{"compound": "β-magnesium molybdate", "method": "LAK", "V/N [Å³/atom]": 13.4, "experiment": "volume 13.23 Å³/atom (293 K, diffraction)"}
{"compound": "calciotantite (CaTa4O11)", "method": "r2SCANh", "V/N [Å³/atom]": 12.8, "experiment": "volume 12.81 Å³/atom (diffraction)"}
{"compound": "CsDyZnTe3", "space_group": "Cmcm, No. 63", "method": "r2SCAN0", "V/N [Å³/atom]": 36.6, "experiment": "volume 35.46 Å³/atom (153 K, diffraction)"}
{"compound": "trigonal caesium nitrate", "method": "BLYP", "V/N [Å³/atom]": 20.2, "experiment": "volume 17.70 Å³/atom (diffraction)"}
{"compound": "perovskite RbMnF3", "space_group": "Pm-3m", "method": "r2SCAN+D4", "V/N [Å³/atom]": 15.1}
{"compound": "selenium(IV) chloride", "space_group": "C2/c, No. 15", "method": "B3LYP", "remark": "it relaxed far from the starting structure", "V/N [Å³/atom]": 92.8, "experiment": "volume 27.18 Å³/atom (diffraction)"}
{"compound": "cerium tritelluride", "space_group": "Cmcm, No. 63", "method": "DFT (r2SCAN)", "V/N [Å³/atom]": 32.4, "experiment": "CeTe3 (Ama2): volume 31.13 Å³/atom (diffraction)"}
{"compound": "disodium hexatitanate", "space_group": "C2/m, No. 12", "method": "DFT (r2SCAN)", "V/N [Å³/atom]": 12.2, "experiment": "volume 12.20 Å³/atom (diffraction)"}